Co1 Mn1 V6 (Cmmm, orthorhombic) (Cmmm ordered phase) was studied in HSE06 hybrid DFT, where its calculated energy band gap equals 0.00 eV.

Hg3 S4 Zn1 (Amm2, orthorhombic) (in the Hg₃ZnSe₄ lattice) was studied in GGA-PBEsol (remark: doubtful: a control may not isolate what it is meant to, or may not be quite as described), where its G_VRH equals 19.39 GPa and its aggregate Young's modulus Y (VRH) equals 48.13 GPa.

Cu2CdSiSSe3 (Cm) was studied in r2SCAN meta-GGA, where its harmonic mean of the directional hole effective masses equals 0.387 mₑ, its G_VRH equals 26.89 GPa, its aggregate Young's modulus Y (VRH) equals 71.57 GPa, its isotropic Poisson ratio (VRH) equals 0.331 and its longitudinal acoustic velocity (polycrystalline average) equals 4.532 km s⁻¹.

Ta2VO6 (P42/mnm) was studied in HISS (remark: not the ground state), where its largest atomic spin magnetic moment equals 2.404 Bohr magnetons.

Within HSE06 hybrid DFT, Hg1 S5 Zn4 (I-4, tetragonal) is found to have a volume per atom of 21.0 Å³/atom.

Within GGA-PBEsol, L10 PdAu (P4/mmm, tetragonal) is found to have an energy per atom referenced to the R-3m atomic arrangement of -19.89 meV/atom.

Within MACE-MPA-0 (machine-learned potential), C15 PuPt₂ is found to have a longitudinal acoustic velocity (polycrystalline average) of 3.630 km s⁻¹, a polycrystalline transverse sound velocity of 1.830 km s⁻¹ and an elastic Debye temperature θD of 227.7 K.

La1 N4 Sr5 (C2/m, monoclinic) ((100) biaxial strain, ε = +0.5%) was studied in r2SCAN meta-GGA, where its largest Sr–ligand distance in the first coordination shell equals 2.780 Å.

Experimentally, unstrained Ag1 Au1 Cl4 (C2/c) has a volume of 24.88 Å³/atom (diffraction). Within r2SCAN+D3(BJ), Ag1 Au1 Cl4 (C2/m, monoclinic) (+3% strain applied along the [001] axis) is found to have a volume per atom of 25.9 Å³/atom.

Al1 Ga1 S2 (I4/mcm, tetragonal) was studied in MACE-MPA-0 (machine-learned potential) (remark: without LO-TO splitting), where its maximum zone-center phonon frequency (no LO-TO splitting) equals 461 cm^-1.

Measurements on Nb (bcc, Im-3m) find a density of 8.58 g/cm³. Within r2SCAN meta-GGA, hcp Nb (P6₃/mmc, hexagonal) is found to have a density of 8.313 g/cc, an average nearest-neighbor distance of 2.862 Å, a lattice constant a of 2.862 Å, a c lattice constant of 5.234 Å and a minimum distance from Nb to any other atom of 2.862 Å.

Co7 Mn6 (R-3m, rhombohedral) was studied in SevenNet-l3i5 (machine-learned potential), where its formation enthalpy equals 0.09 eV per atom.

Within WC, Se1 Te4 Zn5 (I-4, tetragonal) is found to have a formation enthalpy of -0.34 eV per atom.

Within vdW-DF3-opt2, Bi1 Cd3 Cl3 (Pm, monoclinic) (remark: doubtful: the cells may differ in a second way, such as a distortion that only some of them made, so their differences needn't come from the stated change) is found to have a calculated energy band gap of 0.41 eV.

Within GGA-PBEsol, Zn2SbFe3O8 (R-3m) is found to have a polycrystalline transverse sound velocity of 3.090 km s⁻¹ and an elastic Debye temperature θD of 463.4 K.

Al1 C1 Sc2 Y1 (P4/mmm, tetragonal) was studied in vdW-DF2, where its electronic DOS in a window of about ±0.2 eV centered on the Fermi energy equals 0.262 states/eV per atom, its G_VRH equals 66.68 GPa, its aggregate Young's modulus Y (VRH) equals 158.3 GPa, its single-crystal elastic constant C11 equals 175.9 GPa, its single-crystal elastic constant C12 equals 48.09 GPa and its single-crystal elastic constant C13 equals 30.59 GPa.

Within PET-OMat-S (machine-learned potential), Cu3 Lu1 P2 (P-3m1, trigonal) is found to have a formation enthalpy of -0.52 eV per atom.

Within r2SCAN meta-GGA, AuPd2SnBi (P3m1) is found to have an electronic DOS in a window of about ±0.2 eV centered on the Fermi energy of 0.451 states/eV per atom.

Within r2SCAN meta-GGA, Ag3 Cd1 (P6₃/mmc, hexagonal) ((0001) biaxial strain, ε = -0.75%) is found to have a lattice constant a of 5.817 Å, a c lattice constant of 4.881 Å, a density of 10.12 g/cc, an average nearest-neighbor distance of 2.892 Å, a minimum first-shell distance around Ag of 2.886 Å and a largest Ag–ligand distance in the first coordination shell of 2.970 Å.

Within r2SCAN+SOC, In1 Mg5 (Amm2, orthorhombic) is found to have a formation enthalpy of -0.05 eV per atom.

Within r2SCAN meta-GGA, NaLa2TlSe3S (C2/m) (C2/m order with 42% unlike pairs) is found to have a volume per atom of 30.2 Å³/atom.

1T-TiS₂ was studied in HSE06+D3(BJ), where its calculated direct band gap equals 1.102 eV.

Within r2SCAN+SOC, Au6 In1 Sb1 (Pmm2, orthorhombic) (+3% strain applied along the [100] axis) (remark: doubtful: the k-mesh, or the interpolation on it, may be too coarse) is found to have an electronic DOS in a window of about ±0.2 eV centered on the Fermi energy of 0.290 states/eV per atom.

Within OFR2, C4 Mo1 Si2 Ta1 (P3m1, trigonal) (40% unlike-species pairs, P3m1 ordering) is found to have an electronic DOS in a window of about ±0.4 eV centered on the Fermi energy of 0.438 states/eV per atom.

As3 Cd4 P5 (P1, triclinic) was studied in DFT-LDA, where its calculated energy band gap equals 1.29 eV.

In experiments on LaGaO3 (R-3c), the volume is 11.91 Å³/atom (diffraction). Within r2SCAN meta-GGA, rhombohedral LaGaO₃ is found to have a volume per atom of 11.8 Å³/atom.

Within GGA-PBEsol, Au1 Cu4 La1 (F-43m, cubic) is found to have a bulk modulus B of 123 GPa.

Cu4 Mo1 (I4/m, tetragonal) was studied in vdW-DF2, where its electronic DOS in a window of about ±0.2 eV centered on the Fermi energy equals 1.012 states/eV per atom.

Within HISS, Ag2 Pt6 Zn1 (Fmmm, orthorhombic) ((001) biaxial strain, ε = +3.6%) is found to have an electronic DOS in a window of about ±0.2 eV centered on the Fermi energy of 0.487 states/eV per atom, an energy relative to the unstrained structure of 28.40 meV/atom and an average in-plane stress (tensile positive) of 7.219 GPa.

Co1 Fe2 Ga4 Hf2 Ir4 Ni3 (Fmm2, orthorhombic) was studied in GGA-PBEsol, where its formation enthalpy equals -0.47 eV per atom.

Li1 O6 Sn2 Ti1 (I4/m, tetragonal) was studied in DFT-LDA (remark: doubtful: it includes the strain energy of another functional's geometry), where its formation enthalpy equals -2.06 eV per atom.

Within HSE06+D3, C₅H₉NO₆S (P-1, triclinic) (+1.5% strain applied along the [001] axis) is found to have a calculated energy band gap of 4.57 eV.